Simulation summary

With DFT-LDA, we obtain for GaAlN2 (P4/mmm) (-1.6% isotropic strain within the (001) plane) a V/N of 8.6 A^3/atom.

With MACE-MPA-0+D3(BJ) (machine-learned potential), we obtain for KLaSn2O6 (P4/mmm) (initialized in the P4/mmm phase) a V/N of 13.6 A^3/atom.

With GGA-PBE, we obtain for GePb4 (R-3m) a formation energy of 0.24 eV per atom.

With r2SCAN meta-GGA, we obtain for CrVO4-type iron phosphate (FM state) a formation energy of -2.13 eV per atom. In the lab, FePO4 (heterosite, Pnma) shows a formation enthalpy of -299.6 kcal/mol.

With GGA-PBEsol, we obtain for CdHgAsBr (R3m) (-2.4% [0001] uniaxial strain) a strain energy of 2.383 meV atom⁻¹ and an axial stress under uniaxial loading (tensile positive) of -1.014 GPa.

With GGA-PBEsol, we obtain for HfNbCN (P4/mmm) (+0.5% isotropic strain within the (001) plane) (remark: without LO-TO splitting) a highest phonon wavenumber at q = 0 (without LO–TO splitting) of 606 cm^-1.

With PET-MAD-S 1.6 (machine-learned potential), we obtain for indium antimonide (-1% [111] uniaxial strain) a V/N of 34.8 A^3/atom. In experiments on unstrained InSb (F-43m), the volume is 33.85 Å³/atom (diffraction).

Calculations on a two-dimensional (2D) nanosheet of BaGeO2 (constrained to the PbGeO2 lattice) with r2SCAN meta-GGA yield a calculated E_g of 2.58 eV.